formula & symmetry & case & functional & remark & mean atomic volume [Å³/atom] & experiment \\
\hline
In2NAs & P-4m2 & - & PET-OMAD-S (machine-learned potential) & - & 21 & - \\
Si3C & P-4m2 & +2.4% biaxial strain in the (001) plane & SevenNet-0 (machine-learned potential) & doubtful: it relaxed to a cell whose proportions differ from the given one's by over 8% & 15 & - \\
L11 NiCu & - & at 4.5 GPa & DFT (PBE) & - & 11 & - \\
PbTe (lead monotelluride) & P6_3/mmc & - & CHGNet 0.3.0 (machine-learned potential) & - & 36 & PbTe (Fm-3m): volume 33.36 Å³/atom (120 K, diffraction) \\
SnGe2SiO8 & P-1 & -1% biaxial strain in the (001) plane & DFT (PBEsol) & - & 10 & - \\
intermetallic Sn3Bi2 & Pn-3m & - & DFT (PBEsol) & - & 37 & - \\
intermetallic Pt3IrAl4 & R3 & -1% uniaxial strain along [0001] & DFT (PBE) & - & 15 & - \\
elemental silicon-II & - & -1.2% uniaxial strain along [110] & DFT (PBE) & - & 15 & unstrained Si (Fd-3m): volume 20.02 Å³/atom (diffraction) \\
indium aluminum nitride (In7AlN8) & Pm & +1% biaxial strain in the (001) plane & GFN1-xTB (tight binding) & - & 17 & - \\
nickel cadmium oxide (Ni9Cd3O16) & C2 & - & PBE+U & - & 11 & - \\
MgCdSn2S4 & Amm2 & - & DFT (PBE) & - & 29 & - \\
tungsten titanium silicide (WTi3Si4) & Pmm2 & - & PET-MAD-S 1.6 (machine-learned potential) & - & 15 & - \\
intermetallic Mg2Cu & P6_222 & -1% uniaxial strain along [1-100] & DFT (PBEsol) & - & 18 & unstrained Mg2Cu (Fddd): volume 18.22 Å³/atom (diffraction) \\
tin hafnium oxide (SnHfO4) & P-42_1m & - & PET-OMAD-S (machine-learned potential) & - & 12 & - \\
yttrium scandium indium nitride (YSc4InN6) & Cm & -3% uniaxial strain along [010] & DFT (PBEsol) & - & 12 & - \\
lanthanum silicide (La3Si2) & P4/mbm & - & DFT (PBE) & - & 28 & - \\
anatase TiO2 & I41/amd & - & PET-MAD-S 1.6+D3(BJ) (machine-learned potential) & - & 11 & volume 11.35 Å³/atom (298 K, diffraction) \\
NaCl (common salt) & P6_3/mmc & - & DFT (LDA) & - & 25 & NaCl (Fm-3m): volume 21.99 Å³/atom (293 K, diffraction) \\
strontium titanium rhenium oxide (Sr2TiReO6) & Fm-3m & - & DFT (PBEsol) & - & 12 & - \\
ZnTe & F-43m & - & DFT (r2SCAN) & - & 29 & volume 28.22 Å³/atom (diffraction) \\
cesium rubidium chloride (CsRbCl8) & Pc & -0.75% biaxial strain in the (100) plane & DFT (PBE) & doubtful & 34 & - \\
CaCuP & P63/mmc & - & DFT (PBEsol) & - & 18 & - \\
intermetallic Pt2Al3 & P-3m1 & - & SevenNet-0 (machine-learned potential) & - & 16 & - \\
anatase-type zirconium(IV) oxide & I4_1/amd & at 3 GPa & PET-OMat-S (machine-learned potential) & - & 14 & ZrO2 (P21/c) at ambient pressure: volume 11.73 Å³/atom (298 K, diffraction) \\
Zn5S3Se2 & R3m & +1.2% uniaxial strain along [1-100] & DFT (LDA) & - & 20 & - \\
TiTaSiGe & Pmmm & -1.5% biaxial strain in the (001) plane & DFT (PBEsol) & - & 15 & - \\
intermetallic ScAg2In & Fm-3m & - & DFT (PBE) & - & 20 & volume 18.97 Å³/atom (diffraction) \\
MnP-type FeP & Pnma & -1% biaxial strain in the (010) plane & DFT (PBE) & - & 11 & unstrained FeP (Pnma): volume 11.80 Å³/atom (diffraction) \\
V2O5 (divanadium pentoxide) & Cmmm & - & DFT (PBE) & - & 12 & V2O5 (Pmmn): volume 12.80 Å³/atom (292 K, diffraction) \\
cobalt nickel silicide (CoNi3Si8) & R-3m & - & GFN1-xTB (tight binding) & - & 15 & - \\
intermetallic CoAgCuAl & I-4m2 & +1% biaxial strain in the (001) plane & DFT (PBEsol) & - & 13 & - \\
strontium lead phosphide (SrPbP) & P-6m2 & at 4 GPa & PET-OMat-S (machine-learned potential) & - & 27 & - \\